BiCuSr (space group P6₃/mmc, No. 194) by r2SCAN+rVV10 -> density 7.34 g/cm³, energy relative to competing phases 40 meV atom⁻¹, cohesive energy 3.51 eV per atom, N(EF) 0.01 per eV per atom
CuYTe₂ (space group I-42d, No. 122) by r2SCAN+rVV10 -> theoretical VBM–CBM gap 1.27 eV [measured: CuYTe2 (low-temperature trigonal, P-3m1): band gap = 0.6 eV (ceramic)]
Cu₂SrO₂(100) surface (space group I4₁/amd, No. 141) by r²SCAN -> electron affinity at the semilocal level 1.62 eV, IE (semilocal DFT) 3.78 eV
Sn₆SiO₈ (space group F-43m, No. 216) by a search for surface states (r2SCAN) (remark: the crystal distorts in a learned potential) -> theoretical extension of empty surface states into the gap from the conduction band edge 0.00 eV, theoretical energy by which filled surface states extend into the bandgap 0.17 eV, theoretical portion of the bandgap spanned by surface states 0.17 eV